Simulation summary

PET-OMAD-S (machine-learned potential) gives ordered PbS₀.₂Te₀.₈ (I4/mmm) an energy of formation of -0.38 eV/atom. DFT (r2SCAN) gives ilmenite-type MnGeO₃ (R3̄) an energy of formation of -1.94 eV/atom. MACE-MPA-0 (machine-learned potential) gives MgHg₂Zn₂S₅ (Imm2) an energy of formation of -0.65 eV/atom. PET-MAD-S 1.6 (machine-learned potential) gives TaNbN (P4/nmm) an energy of formation of -0.86 eV/atom. PBE+D3(BJ) gives ZrSnSe4 (P2/m) an energy of formation of -0.79 eV/atom. DFT-PBE gives Ca₂BiTaO₆ (P2₁/c) an energy of formation of -2.42 eV/atom. MACE-MPA-0 (machine-learned potential) gives ordered In₀.₅Ga₀.₅P (P3m1) an energy of formation of -0.29 eV/atom. DFT (LDA) gives FeGa₃ (P4₂/mnm) (remark: doubtful: it includes the strain energy of another functional's geometry) an energy of formation of -0.32 eV/atom. As measured, FeGa3 (P42/mnm) has a formation enthalpy of -99.2 kJ/mol, or -0.257 eV/atom (powder, 298 K, direct synthesis calorimetry). DFT-PBEsol predicts that KGaOSe (Pmm2) has an energy of formation of -1.15 eV/atom. MACE-MPA-0 (machine-learned potential) predicts that HfRu3Nb2N6 (P3m1) (remark: doubtful: it relaxed to a cell whose proportions differ from the given one's by over 8%) has an energy of formation of -0.34 eV/atom. PET-OMat-S (machine-learned potential) gives LiInTe2 (P-4m2) an energy of formation of -0.64 eV/atom. MACE-MPA-0 (machine-learned potential) predicts that Sr₂TiZrSe₆ (P4/mmm) has an energy of formation of -1.36 eV/atom. LAK predicts that Hf₂Nb₂Si₃Ge (Pm) (remark: doubtful: it includes the strain energy of another functional's geometry) has an energy of formation of -0.58 eV/atom. DFT-PBE gives NiCuIn (P6₃/mmc) an energy of formation of 0.03 eV/atom. DFT-PBEsol predicts that BaSrZrPbO6 (F-43m) has an energy of formation of -2.56 eV/atom. PET-OMAD-S (machine-learned potential) gives ordered Ga₀.₅Al₀.₅N (R3m) an energy of formation of -1.04 eV/atom. DFT (LDA) gives zircon-type YAsO₄ an energy of formation of -2.60 eV/atom. PET-OMat-S (machine-learned potential) predicts that Al₃NbC₄ (Cmmm) has an energy of formation of 0.24 eV/atom. DFT-PBE gives Ir₃NiSi₈ (R3̄m) an energy of formation of -0.44 eV/atom. DFT-PBE predicts that ScTi₂V (Pmm2) has an energy of formation of 0.16 eV/atom. DFT-PBE gives TiTaNbRu₃ (Pmm2) (remark: doubtful: it includes the strain energy of another functional's geometry) an energy of formation of -0.39 eV/atom. PET-OMAD-S (machine-learned potential) predicts that GaB2N2P (P3m1) has an energy of formation of -0.47 eV/atom. DFT (r2SCAN) gives Cs4ZnHgCl8 (Pm) an energy of formation of -1.80 eV/atom. DFT (r2SCAN) gives HfZrSi₂O₈ (P2) an energy of formation of -3.18 eV/atom.